Formula; Symmetry; Case; Theory; Remark; Result; measured
Ge2Si2TaTi3; Pmm2, orthorhombic; point defect Zr_Ta, 1 in 4; GGA-PBEsol; -; ΔE_sub -0.7 eV; -
AlNaP2Se6; C2, monoclinic; sheet, 3 layers; HSE06+D3; -; valence band maximum below the vacuum level 6.7 eV; -
AgCuO2; P2_1/c, monoclinic; -; HSE; -; computed electronic band gap 1.0 eV; -
Cr2O6Re; P4_2/mnm, tetragonal; -; GGA-PBEsol; -; maximum site-projected spin moment 2.380 μB; ordered moment 1.63 μB (for Cr, 2 K, neutron powder diffraction)
Ge3Sb2SeTe5; P1; Bi substituting for Ge (site 2 of 3), 1 in 9; PET-MAD-S 1.6 (machine-learned potential); doubtful: it includes the strain energy of another functional's geometry; ΔE_sub -0.4 eV; -
Co3Ge4NbNiW3; Pm, monoclinic; -; DFT-LDA; doubtful: it includes the strain energy of another functional's geometry; excess enthalpy over a mechanical mixture of Pm NbW3Ni4Ge4 and Pm NbW3Co4Ge4 4.727 meV per atom; -
Cu2Te3Zr; C2/m, monoclinic; point defect Br_Te (next to 2 Cu and 2 Zr), 1 in 12; N12; doubtful: it includes the strain energy of another functional's geometry; ΔE_sub 0.1 eV; -
TiTaNb3; C2/m; -; MACE-MPA-0 (machine-learned potential); without LO-TO splitting; highest-frequency Γ mode without LO–TO splitting 211 cm^-1; -
La2OSe2; Cmc2_1, orthorhombic; (110) face, 12.0 Å film; HSE; -; valence band maximum below the vacuum level 5.4 eV; -
Hf2Ge; I4/mcm; Ir substituting for Hf, 1 in 16; r²SCAN; -; ΔE_sub 1.3 eV; -
Ca2RuRh3Si4; P-4m2; neutral Ru interstitial, 30-atom cell, from the pure elements; HSE; doubtful: it includes the strain energy of another functional's geometry; E_f 1.4 eV; -
GaTaV2; P4/mmm, tetragonal; -; PET-OMAD-S (machine-learned potential); -; "elastic tensor component C44 69.73 GPa; Hill-averaged Poisson ratio 0.324"; -
AlGa3N2P2; R3m, rhombohedral; (11-20) face, 7.0 Å film; HSE; -; computed electronic band gap 1.8 eV; -
MgPt6Ti; P4/mmm, tetragonal; neutral point defect Pt_Mg, 32-atom cell; GGA-PBEsol; -; density of states within about 0.4 eV of the Fermi energy 0.723 states/eV per atom; -
In8P4As3Sb; P3m1; neutral In interstitial, 48-atom cell, from the pure elements; PET-MAD-S 1.6 (machine-learned potential); -; E_f 1.6 eV; -
Al6As5Sb; P-4m2; -; r²SCAN; -; "lattice parameter along the a axis 4.075 Å; unit cell dimension c 17.27 Å"; -